Benchmark for HBO2 (P21/c)

### Volume
| source | value | notes |
|---|---|---|
| r²SCAN+rVV10 | 8.4 Å³/atom | calculated |
| r²SCAN | 8.87 Å³/atom | calculated |
| experiment | 8.88 Å³/atom | diffraction |
| experiment | 8.79 Å³/atom | 183 K, diffraction |
| experiment | 8.87 Å³/atom | diffraction |

### Density
| source | value | notes |
|---|---|---|
| r²SCAN+rVV10 | 2.17 g/cm³ | calculated |
| r²SCAN | 2.05 g/cm³ | calculated |
| experiment | 2.045 g/cm³ | monoclinic, single crystal |
| experiment | 2.044 g/cm³ | β (monoclinic) |
| experiment | 2.04 g/cm³ | II, monoclinic |

### Formation energy
| source | value | notes |
|---|---|---|
| r²SCAN | -2.009 eV/atom | calculated |
| r²SCAN+rVV10 | -2.038 eV/atom | calculated |
| experiment | -189.8 kcal/mol, or -2.058 eV/atom | formation enthalpy, II, monoclinic, single crystal, 298 K, solution calorimetry |
| experiment | -796.6 kJ/mol, or -2.064 eV/atom | formation enthalpy, monoclinic, form II, 298.15 K, solution calorimetry in water |

### Static dielectric constant
| source | value | notes |
|---|---|---|
| r²SCAN | 4.2 | calculated |
| experiment | 4.21 | II, ceramic, microwave frequency, cold sintered, 94.5% dense |